DFT results

Calculations on Sc3InSe4 (space group R-3m, No. 166) with r2SCAN+rVV10 yield a volume per atom of 23 Å³ per atom.

Calculations on BiAl3Te6 (space group P21/c) with r2SCAN+rVV10 yield a volume per atom of 35 Å³ per atom.

Calculations on SbBS3 (space group P213, No. 198) (no spin) with r2SCAN+rVV10 yield a volume per atom of 27 Å³ per atom.

With DFT (r2SCAN), we obtain for Ce2Al7 (space group Imma, No. 74) a volume per atom of 20 Å³ per atom.

Calculations on MoNiIrSi2 (space group P21/m) with DFT (r2SCAN) yield a volume per atom of 13 Å³ per atom.

Calculations on epsilon1-Cu3Ge (space group Pmmn) (no spin) with DFT (r2SCAN) yield a volume per atom of 12 Å³ per atom.

With DFT (r2SCAN), we obtain for SrCdAlF7 (space group P21/c, No. 14) a volume per atom of 13 Å³ per atom.

With DFT (r2SCAN), we obtain for Ga2ReN3 (space group P63/mmc, No. 194) a volume per atom of 12 Å³ per atom.

With DFT (r2SCAN), we obtain for LaGa3O3 (space group P21, No. 4) a volume per atom of 15 Å³ per atom.

Calculations on Y2TaTe5 (space group P-1, No. 2) with r2SCAN+rVV10 yield a volume per atom of 32 Å³ per atom.

With DFT (r2SCAN), we obtain for CaMn3Ge (space group P4/nmm, No. 129) a volume per atom of 19 Å³ per atom.

Calculations on BiScTe3 (space group Fddd, No. 70) with r2SCAN+rVV10 yield a volume per atom of 34 Å³ per atom.

Calculations on BaPdSc2O6 (space group P21/c) with DFT (r2SCAN) yield a volume per atom of 13 Å³ per atom.

With DFT (r2SCAN), we obtain for Li3CaCuS3 (space group R3m, No. 160) a volume per atom of 17 Å³ per atom.

With DFT (r2SCAN), we obtain for NbWMn6 (space group Cm, No. 8) a volume per atom of 13 Å³ per atom.

Calculations on HgGe2Bi2 (space group C2/m, No. 12) with r2SCAN+rVV10 yield a volume per atom of 29 Å³ per atom.

With r2SCAN+rVV10, we obtain for Cs2TlIn2 (space group I4/mmm, No. 139) a volume per atom of 39 Å³ per atom.

With DFT (r2SCAN), we obtain for ScZr4Ti3Fe16 (space group R3m, No. 160) a volume per atom of 14 Å³ per atom.

Calculations on TbSn3Bi5 (space group P4/nmm, No. 129) with r2SCAN+rVV10 yield a volume per atom of 31 Å³ per atom.

Calculations on ZrO2 (zirconia) (space group P21/m, No. 11) (no spin) with r2SCAN+rVV10 yield a volume per atom of 12 Å³ per atom. Measurements on ZrO2 (P21/c) find a volume of 11.72 Å³/atom (diffraction).

With r2SCAN+rVV10, we obtain for Mn2Zn3Sb4 (space group Cm, No. 8) a volume per atom of 23 Å³ per atom.

With r2SCAN+rVV10, we obtain for KNaPdTe2 (space group Cmc21, No. 36) a volume per atom of 30 Å³ per atom.

Calculations on Mg2(CH2O2N)(BO3) (space group Ama2, No. 40) with r2SCAN+rVV10 yield a volume per atom of 13 Å³ per atom.

With DFT (r2SCAN), we obtain for MnGa (space group I41/amd, No. 141) a volume per atom of 14 Å³ per atom.

With rev-vdW-DF2, we obtain for NaAuNb4Br4F24 (space group P-1, No. 2) a volume per atom of 18 Å³ per atom.

With DFT (r2SCAN), we obtain for BaAlRhO4 (space group R-3, No. 148) a volume per atom of 15 Å³ per atom.

Calculations on Cu9Ge (space group P-1, No. 2) with DFT (r2SCAN) yield a volume per atom of 12 Å³ per atom.

Calculations on CuCr4VS8 (space group R3m, No. 160) with DFT (r2SCAN) yield a volume per atom of 18 Å³ per atom.

Calculations on CoRu34O2 (space group P-3m1) with DFT (r2SCAN) yield a volume per atom of 13 Å³ per atom.

Calculations on Nd4Cu5O11 (space group C2/m, No. 12) with r2SCAN+U yield a volume per atom of 13 Å³ per atom.

Calculations on Fe7Te2I10 (space group C2/m, No. 12) with r2SCAN+U+rVV10 yield a volume per atom of 35 Å³ per atom.

With DFT (r2SCAN), we obtain for CeTiGe2 (space group P21/c, No. 14) a volume per atom of 20 Å³ per atom.